With r2SCAN meta-GGA, we obtain for tetragonal Ti4Ca2SrBaO12 [I4/mmm] a volume of 11.9 Å³/atom.

As measured, unstrained MgTe (β, wurtzite, P63mc) has a band gap of 3.49 eV (direct). With HSE06@PBE, we obtain for wurtzite MgTe [P63mc] (+1.6% biaxial strain in the (11-20) plane) a calculated band gap of 2.95 eV.

Calculations on rhombohedral Al2GaInO6 [R3] (+2.4% biaxial strain in the (0001) plane, other dimensions held) with PBE+D3(BJ) yield a calculated band gap of 2.55 eV.

With DFT (PBE), we obtain for trigonal Pb3Ge2Si [P3m1] a density of 6.738 g/cm³, a mean distance to the nearest neighbour of 2.755 Å, a lattice constant a of 4.518 Å, a lattice constant c of 11.08 Å and a mean distance from the Pb site to its 4 nearest neighbours of 2.768 Å.

With SevenNet-l3i5 (machine-learned potential), we obtain for Pb2HfSnO6 [I4/m] (-0.8% biaxial strain in the (100) plane) a volume of 14.0 Å³/atom.

As measured, unstrained ZrBaO3 (Pm-3m) has a volume of 14.73 Å³/atom (diffraction). With rigid-ion Morse (force field), we obtain for cubic ZrBaO3 (+0.5% uniaxial strain along [111]) a volume of 14.8 Å³/atom.

With HSE06 hybrid DFT, we obtain for a freestanding sheet of C (+1.5% uniaxial strain in its plane, at right angles to a shortest lattice vector) (remark: doubtful) a work function of 4.33 eV.

When ZnMgO2 (alloy, P63mc) is measured, the band gap is 4.5 eV (film). Calculations on rhombohedral ZnMgO2 [R3m] (-1% biaxial strain in the (10-10) plane) with PBE0@PBE yield a calculated smallest direct gap of 4.095 eV.

With DFT (PBE), we obtain for monoclinic SnGeSi6O16 [C2] (+2% biaxial strain in the (010) plane) (remark: doubtful) a hole mass (harmonic mean over directions) of 3.284 m_e.

With DFT (PBE), we obtain for KSbO3 [R-3] a mean electron mass of 0.44 m_e.

With DFT (PBEsol), we obtain for Sn2GeSeTe2 [P3m1] an energy of formation of -0.26 eV/atom.

With MACE-MPA-0 (machine-learned potential), we obtain for trigonal Cd5Mg3O8 [P3m1] a lowest optical phonon at the zone centre (negative if imaginary) of 25.84 cm⁻¹.

With DFT (PBE), we obtain for rhombohedral SnPbSTe [R3m] (at 1 GPa) a lowest optical phonon at the zone centre (negative if imaginary) of 19.02 cm⁻¹.

Calculations on Fe2AsBr [P-6m2] with r²SCAN+rVV10 yield a density of states within about 0.2 eV of the Fermi level of 1.151 states/eV per atom, a mean Fermi velocity of 2.003 10⁵ m/s, a spin polarisation near the Fermi level of -49.23 % and a largest spin moment on one atom of 2.687 μB.

Measurements on SnCaO3 (R-3) at ambient pressure find a volume of 13.29 Å³/atom (diffraction). Calculations on rhombohedral SnCaO3 [R-3] (at 3 GPa) with PET-OMat-S+D3(BJ) (machine-learned potential) yield a volume of 13.2 Å³/atom.

Calculations on tetragonal InSc4Y2N7 [I4mm] with PET-OMAD-S+D3(BJ) (machine-learned potential) yield an energy of formation of -1.78 eV/atom.

With PET-MAD-S 1.6 (machine-learned potential), we obtain for NbMo3N4 [P2/m] a volume of 10.2 Å³/atom.

Experimentally, unstrained MoO2 (P42/mnm) has a volume of 11.02 Å³/atom (diffraction). Calculations on rutile MoO2 (+1.2% uniaxial strain along [001]) with CHGNet 0.3.0 (machine-learned potential) yield a volume of 12.2 Å³/atom.

Calculations on orthorhombic GaIn3Se4 [Cmmm] (-1.5% uniaxial strain along [001]) with DFT (PBEsol) yield a calculated band gap of 0.00 eV.

Calculations on Nb2TiVO8 [Cm] (-0.8% biaxial strain in the (001) plane) with MACE-MPA-0 (machine-learned potential) yield an energy relative to the unstrained cell of 1.350 meV/atom and a mean in-plane stress, positive in tension of -2.024 GPa.

Calculations on monoclinic Cr2Nb3N5 [C2/m] with HSE06 hybrid DFT yield a calculated band gap of 0.00 eV.

Calculations on monoclinic Si4GeSn3 [P2] (+1% uniaxial strain along [010]) with GFN1-xTB (tight binding) yield a volume of 24.9 Å³/atom.

Calculations on rhombohedral PbSnAsBi [R3m] with DFT (PBE) yield a lattice constant a of 4.977 Å, a lattice constant c of 20.34 Å, a density of 6.963 g/cm³ and a mean distance to the nearest neighbour of 2.873 Å.

Calculations on a freestanding sheet of Sn3CuO4 (+3% uniaxial strain in its plane, at right angles to a shortest lattice vector) with PBEsol+D3 yield a net moment of 0.00 μB/atom.

With PET-OMat-S (machine-learned potential), we obtain for monoclinic CoMnSb4 [P2/m] a volume of 20.7 Å³/atom.

With DFT (PBEsol), we obtain for TaNbO5 [Amm2] (remark: doubtful: the cells may differ in a second way, such as a distortion that only some of them made, so their differences needn't come from the stated change) a mean distance to the nearest neighbour of 1.925 Å.

Calculations on RuCoSi4 [P4/mmm] with r2SCAN meta-GGA yield a bulk modulus of 195 GPa.

Calculations on orthorhombic Au2Na4SbAs [Amm2] with GLLB-SC yield a hole mass (harmonic mean over directions) of 0.561 m_e.

With DFT-LDA, we obtain for cubic CuSO4 [F-43m] a net moment of 0.17 μB/atom.

With r2SCAN meta-GGA, we obtain for tetragonal TaAlSr2O6 [P4/mmm] (+1% biaxial strain in the (001) plane) a calculated smallest direct gap of 2.000 eV.

Calculations on monoclinic ZnMgSi2N4 [P2_1] (+0.8% uniaxial strain along [100]) with PET-OMAD-S+D3(BJ) (machine-learned potential) yield a volume of 10.3 Å³/atom.

Calculations on cinnabar HgTe (-2.25% uniaxial strain along [1-100], other dimensions held) with DFT (PBEsol) yield an energy relative to the unstrained cell of 2.525 meV/atom and a uniaxial stress, positive in tension of -1.177 GPa.